Calculated properties

Task: estimate the DFT-PBE result for Pb3Sn3Si2 [P3m1] ([1-100] axis strained uniaxially by -1%).
Answer: a-axis length 4.560 Å, lattice parameter c 15.23 Å, crystallographic density Dx 6.216 g/cm3, average nearest-neighbor distance 2.762 Å, shortest Si–neighbor distance in the first coordination shell 2.655 Å and largest Si–ligand distance in the first coordination shell 2.780 Å

Q: What does DFT-PBE give for BaLa3Sb3S [P-6m2] (at 6 GPa)?
A: The a-axis length is 5.301 Å, the lattice parameter c is 11.68 Å, the crystallographic density Dx is 5.558 g/cm3, the average nearest-neighbor distance is 2.941 Å, the shortest S–neighbor distance in the first coordination shell is 2.737 Å and the largest S–ligand distance in the first coordination shell is 3.061 Å.

Task: estimate the DFT-r2SCAN result for KInSe2 [P-4m2].
Answer: atomic volume 35 A^3/atom
Experimentally, KInSe2 (C2/c) has a volume of 31.17 Å³/atom (diffraction).

Q: What does DFT (LDA) give for TaSiC2 [Pm] (-2% biaxial strain in the (001) plane)?
A: The atomic volume is 12 A^3/atom.

Q: What does DFT-PBE give for CuScOS [Pmm2]?
A: The bulk elastic modulus is 90 GPa.

Q: What does PBE+D3(BJ) give for tantalum(IV) selenide (TaSe2) [R-3m]?
A: The atomic volume is 21 A^3/atom.
Experiment gives TaSe2 (P63/mmc) a volume of 21.67 Å³/atom (diffraction).

Q: What does r²SCAN+rVV10 give for zinc-blende InP [F-43m] (-1% uniaxial strain along [111])?
A: The harmonic mean of the directional hole effective masses is 0.176 mₑ.
Experiment gives unstrained InP (F-43m) a hole mass of 0.6 m_e (298 K, density-of-states).

Q: What does GW (G₀W₀@PBE) give for Mo2S3Te [P3m1]?
A: The calculated E_gap is 0.8 eV.

Task: estimate the DFT (LDA) result for Al8Cu3Rh [C2] (+2.4% isotropic strain within the (001) plane).
Answer: largest Al–ligand distance in the first coordination shell 3.286 Å and relative change in the (001) interplanar spacing -3.210 %

Q: What does rev-vdW-DF2 give for h-boron nitride (+0.75% isotropic strain within the (0001) plane)?
A: The calculated E_gap is 3.4 eV.
Experimentally, unstrained BN (hexagonal (α-BN), P63/mmc) has a band gap of 6.0 eV (approximate).

Task: estimate the MS2 result for Heusler MnPd2Sb [Fm-3m].
Answer: magnetic moment per atom 1.1 Bohr magnetons per atom
When MnPd2Sb (Fm-3m) is measured, the net moment is 1.1 μB/atom.

Q: What does MACE-MPA-0 (machine-learned potential) give for tetragonal potassium hexachlorostannate(IV)?
A: The atomic volume is 30 A^3/atom.
When K2SnCl6 (P4/mnc) is measured, the volume is 27.61 Å³/atom (diffraction).

Q: What does DFT-PBEsol give for Ga2AlSb3 [I-4m2]?
A: The elastic stiffness c33 is 80.72 GPa, the elastic stiffness c44 is 38.19 GPa, the Poisson's ratio (Voigt–Reuss–Hill average) is 0.257, the empirically predicted hardness HV is 4.587 GPa, the polycrystalline longitudinal sound velocity is 4.267 km s⁻¹ and the speed of sound (shear waves, polycrystal) is 2.440 km s⁻¹.

Q: What does DFT-PBEsol give for Ni3Sb [P6_3/mmc]?
A: The a-axis length is 5.222 Å, the lattice parameter c is 4.212 Å, the crystallographic density Dx is 9.946 g/cm3, the average nearest-neighbor distance is 2.559 Å, the shortest Ni–neighbor distance in the first coordination shell is 2.541 Å and the largest Ni–ligand distance in the first coordination shell is 2.680 Å.

Q: What does r²SCAN+rVV10 give for MnP-type PtGe [Pnma] (+1% biaxial strain in the (001) plane)?
A: The electronic density of states near the Fermi level (within about 0.2 eV) is 0.231 states/eV per atom.

Task: estimate the DFT-PBEsol result for NaBiSSe [I41md].
Answer: harmonic mean of the directional hole effective masses 0.128 mₑ

Q: What does DFT-PBEsol give for fcc platinum (+0.8% isotropic strain within the (001) plane)?
A: The electronic density of states near the Fermi level (within about 0.2 eV) is 1.790 states/eV per atom, the Fermi-surface average of vF is 4.280 10⁵ m/s, the strain energy Es is 1.386 meV/atom and the mean biaxial stress (tension positive) is 1.936 GPa.

Task: estimate the DFT-PBEsol result for CsTiBr3 [P63/mmc] (+1% biaxial strain in the (0001) plane) (remark: doubtful: the k-mesh, or the interpolation on it, may be too coarse).
Answer: largest on-site spin moment 1.050 μB

Q: What does HSE06@PBE give for AgLi2F3 [P6_3/mcm]?
A: The calculated lowest direct band-gap energy E_dir is 3.486 eV.

Task: estimate the DFT-HSE06 result for hexagonal diamond Si [P63/mmc] (+0.8% uniaxial strain along [0001]).
Answer: calculated lowest direct band-gap energy E_dir 1.800 eV
In experiments on unstrained Si (Fd-3m), the smallest direct gap is 3.4 eV (298 K, at Γ).

Task: estimate the PET-OMat-S (machine-learned potential) result for In8TeSeS6 [Cm].
Answer: atomic volume 28 A^3/atom

Task: estimate the MACE-MPA-0 (machine-learned potential) result for CaCd5O6 [P-62m].
Answer: Voigt–Reuss–Hill shear modulus 24.51 GPa and Hill-averaged Young's modulus 67.80 GPa

Q: What does r²SCAN+rVV10 give for Sn2PdAg5 [Pmm2] (remark: doubtful: it includes the strain energy of another functional's geometry)?
A: The heat of formation is -0.1 eV/atom.

Q: What does DFT-PBE give for Ru4SiGe [P-6m2]?
A: The magnetic moment per atom is 0.2 Bohr magnetons per atom.